At the HSE06 level, BeGeN2 in I-42d shows a calculated least direct gap of 4.53 eV, a calculated band gap with spin-orbit coupling of 4.45 eV, a density of 4.99 g/cm³ and an energy above competing phases of 6 meV/atom. Experiment gives BeGeN2 (Pmc21) a band gap of 4.9 eV (powder, diffuse reflectance).
At the at 0 K, r2SCAN+rVV10 level, monoclinic MoTeCl₃O₂F₃ in Cm shows a largest clamped Pockels coefficient r of 14.97 pm/V, a largest clamped n³r of 95.7 pm/V and a clamped n³r over the permittivity along the field in the best direction of 15.76 pm/V.
According to r2SCAN, a (10-11)-oriented surface of InRh$_{3}$Ca$_{2}$ in No. 166 has a surface energy of 1.26 J/m2.
At the r2SCAN level, SrBa$_{2}$C$_{6}$F$_{5}$ in No. 156 shows a volume of 14.8 Å³/atom.
At the r2SCAN level, a (211)-oriented surface of WTaSi$_{4}$ in No. 123 shows a work function of 4.56 eV.
According to r2SCAN, Y$_{3}$NaSe$_{4}$ in No. 166 has a density of 5.10 g/cm³, an energy above competing phases of 10 meV/atom, a cohesive energy of 4.94 eV/atom and a states at Fermi level of 0.36 per eV per atom.
According to HSEsol, Ta$_{2}$MgCa$_{3}$N$_{6}$ in No. 12 has a calculated band gap of 1.72 eV.
According to PBEsol, Ga$_{2}$Cd$_{2}$PdNi$_{3}$ in No. 123 has a density of 9.82 g/cm³, an energy above competing phases of 55 meV/atom and a states at Fermi level of 0.40 per eV per atom.
At the r2SCAN+U level, Pd$_{3}$Cu$_{2}$O$_{5}$ in No. 66 shows a shear modulus of 41 GPa and a Young's modulus of 115 GPa.
According to derived from AMSET without the carriers' screening of phonons (r2SCAN's bands fitted to HSE06's, with spin-orbit coupling), and from the phonons' Boltzmann equation (r2SCAN+rVV10), Nb$_{3}$Bi$_{2}$Te$_{5}$ in No. 217 (temperature: 600, bands: hse06, carriers: holes, doping: 19) has a peak figure of merit with holes at 600 K for the lattice scaled from 300 K of 0.94.
At the r2SCAN level, VAcO$_{4}$ in No. 14 (temperature: 600) shows a lattice thermal conductivity along c at 600 K by the Boltzmann equation in r2SCAN of 1.65 W/(m K).
According to G₀W₀@r2SCAN, with spin-orbit coupling where it matters, at 300 K, ordered RaZr$_{0.5}$Ti$_{0.5}$O$_{3}$ in No. 225 has a density-of-states mass of the holes by G0W0 of 1.72 mₑ.
At the SCAN level, TaTiO$_{2}$ in No. 166 shows an energy of formation of -2.47 eV/atom.
At the r2SCAN+D4 level, a (0001)-oriented surface of HfSeS in No. 156 shows a surface energy of 0.11 J/m2.
According to r2SCAN+rVV10, NiSr$_{3}$O$_{4}$ in No. 62 has a shear modulus of 45 GPa and a Young's modulus of 118 GPa.
At the DD-r2SCANH level, aluminum oxyfluoride in No. 63 shows an excess of the least direct gap over the band gap by DD-r2SCANH of 0.00 eV.
According to r2SCAN+rVV10, InCsAs$_{4}$ in No. 5 has a net moment of 0.00 μB/atom.
At the HSE06 level, ordered AgAlSe$_{1.5}$S$_{0.5}$ in No. 5 shows a calculated band gap of 2.50 eV.
At the r2SCAN level, RbPd2P2 in C2/c shows a spin polarisation of the current, negative for the minority spin of 0.00 %, a lowest plasma frequency of any direction of 0.24 eV, a highest plasma frequency of any direction of 4.60 eV, a resistivity times mean free path of 28.5 10⁻¹⁶ Ω m², a resistivity times mean free path, along the best axis of 15.5 10⁻¹⁶ Ω m² and a root-mean-square Fermi velocity of 5.95 10⁵ m/s.
At the HSE06, with r2SCAN's spin-orbit correction and a shift set by hand level, ordered Ge$_{0.75}$Si$_{0.25}$ in No. 156 (wavelength: 940, thickness: 600, diameter: 5, bias: 1.2, gap: HSE06, bands: hse06, shift: 0.2) (remark: with an input set by hand) shows a calculated band gap in the photodiode of 0.77 eV.
According to HSE06, ordered Mg$_{0.25}$Cd$_{0.25}$Zn$_{0.5}$Te in No. 8 (carriers: both) has a least vertical distance from the holes' band to the next, near its edge, in HSE06 of 0.05 eV and a greater of the two carriers' density-of-states masses in HSE06 of 0.53 mₑ.
According to r2SCAN, Rb$_{3}$C$_{6}$F$_{2}$ in No. 166 has a contrast of the reflectance between polarisations at 633 nm of 79 points, a mean ε2 of the transitions between bands from 800 to 2500 nm of 0.3, a mean absorption of a small sphere in water from 700 to 1350 nm of 43.8 μm² per μm³ and a mean absorption of a small sphere in water from 400 to 700 nm of 8.6 μm² per μm³.
According to r2SCAN, TaMg$_{2}$LaN$_{4}$ in No. 121 has a bulk modulus of 118 GPa.
According to r2SCAN, barium aluminum niobate in No. 225 (temperature: 300, grain: 20) has a lattice thermal conductivity along c at 300 K by the Boltzmann equation in r2SCAN of 8.66 W/(m K).